First-principles data

Formula; Space group; Case; Functional; Remark; Result; experimental value
Sr3Fe3Si2SbO14; P321; spins parallel; HSE; -; maximum site-projected spin moment 3.850 Bohr magnetons; Sr3Fe3Si2SbO14 (P321): ordered moment = 4.31 μB (for Fe, 1.8 K, neutron powder diffraction)
Pd9NiAg2; P4/mmm, tetragonal; (001) plane strained biaxially by -3%; PBEsol+SOC; doubtful: the k-mesh, or the interpolation on it, may be too coarse; maximum site-projected spin moment 0.726 Bohr magnetons; -
K3NiO2; P42/mnm, tetragonal; -; r²SCAN; -; maximum site-projected spin moment 0.855 Bohr magnetons; -
Ag2MnGeS4; I-4, tetragonal; collinear up-up-down state; rVV10; -; "maximum site-projected spin moment 4.110 Bohr magnetons; energy relative to the ferromagnetically initialized state -17.25 meV per Mn atom"; -
Ca2ScMoO6; C2/m, monoclinic; -; DFT-LDA; doubtful; maximum site-projected spin moment 0.000 Bohr magnetons; -
TiHf2VO8; C222, orthorhombic; in the TiHf2NbO8 lattice; HSEsol; -; maximum site-projected spin moment 0.900 Bohr magnetons; -
BaCrF6; R-3m; spins alternating (10-10) planes; SOGGA; -; maximum site-projected spin moment 1.899 Bohr magnetons; -
scheelite-type GdAsO4; -; -; r2SCANh; -; maximum site-projected spin moment 6.909 Bohr magnetons; -
C10H10FeN4O10; P-1, triclinic; -; r2SCAN+rVV10; -; maximum site-projected spin moment 3.566 Bohr magnetons; -
C4H16Cl4FeN2; P21/c, monoclinic; -; r2SCAN+rVV10; -; maximum site-projected spin moment 3.482 Bohr magnetons; -
RbCuMnTe2; I-4m2; -1.2% uniaxial strain along [001]; SCAN+rVV10; -; "maximum site-projected spin moment 4.284 Bohr magnetons; energy relative to the unstrained structure 0.402 meV/atom; longitudinal stress in uniaxial tension (+) or compression (−) -0.360 GPa"; -
UGa; Cmmm; started as Cmmm; LDA (VWN); doubtful; maximum site-projected spin moment 0.001 Bohr magnetons; -